* tetragonal ordered Mg0.4Zn0.6O in I-4m2, at 12 GPa: PBE atomic volume 11.3 Å^3/atom
* vacancy-ordered double perovskite Cs2SnCl6 in Fm-3m: PET-OMAD-S (machine-learned potential) atomic volume 30.8 Å^3/atom; vs lab value: volume = 30.97 Å³/atom (diffraction)